Within r²SCAN, Y$_{3}$Ni$_{4}$Pb$_{4}$ in Immm, orthorhombic is found to have a theoretical VBM–CBM gap of 0.0 eV.
Within GGA-PBEsol, Cs2Na2HfSe4 in C222 is found to have a theoretical VBM–CBM gap of 2.4 eV.
Within GGA-PBEsol, Pt5Cu in P-62m (+3.6% shear strain between [0001] and [1-100]) is found to have a theoretical VBM–CBM gap of 0.0 eV.
K2Cd2STeSe in No. 8 (-1.5% biaxial strain in the (001) plane) was studied in HSE, where its theoretical VBM–CBM gap equals 2.2 eV.
Within r²SCAN+SOC, Ag2AuSb4 in C2/m (-1% biaxial strain in the (001) plane) is found to have a theoretical VBM–CBM gap of 0.0 eV.
Within r²SCAN, CoNi$_{4}$Cu$_{4}$In$_{3}$ in P3m1, trigonal (external pressure of 3 GPa) is found to have a theoretical VBM–CBM gap of 0.0 eV.
A nanosheet of MoSeTe was studied in HSE06@PBE, where its theoretical VBM–CBM gap equals 1.7 eV.
wurtzite-derived beta-CuGaO$_{2}$ ([001] axis strained uniaxially by -1.6%) was studied in GGA-PBEsol, where its theoretical VBM–CBM gap equals 0.2 eV. In the lab, unstrained CuGaO2 (Pna21) shows a band gap of 1.47 eV (powder, diffuse reflectance absorption edge).
Within GGA-PBEsol, Ti3Pt2NiSi3 in Cc is found to have a theoretical VBM–CBM gap of 0.9 eV.
HfSn$_{3}$S$_{8}$ in P3m1, trigonal was studied in vdW-DF-cx, where its theoretical VBM–CBM gap equals 1.1 eV.
Within HSE, Sr2Cu2O5 in Pbam (+1.2% uniaxial strain along [100]) (remark: doubtful) is found to have a theoretical VBM–CBM gap of 0.5 eV.
A nanosheet of Ge$_{2}$Bi$_{2}$Se$_{5}$ (+1% equibiaxial in-plane strain) was studied in mTASK (remark: doubtful: the cell may not be fully relaxed), where its theoretical VBM–CBM gap equals 1.2 eV.
Within PBEsol+DMFT, Rh$_{3}$Ni$_{4}$ in C2/m, monoclinic is found to have a theoretical VBM–CBM gap of 0.0 eV.
Within GGA-PBEsol, Ti$_{2}$GeN in P6$_{3}$/mmc, hexagonal ([0001]–[1$\bar{1}$00] shear strain: +6.75%) is found to have a theoretical VBM–CBM gap of 0.0 eV.
Ru$_{4}$Pd$_{5}$ in I4/mmm, tetragonal was studied in HSE, where its theoretical VBM–CBM gap equals 0.0 eV.
Hg$_{6}$S$_{2}$SeTe$_{3}$ in P3m1, trigonal (at the lattice parameters of Cd$_{6}$S$_{2}$SeTe$_{3}$) was studied in PBEsol+D3, where its theoretical VBM–CBM gap equals 0.0 eV.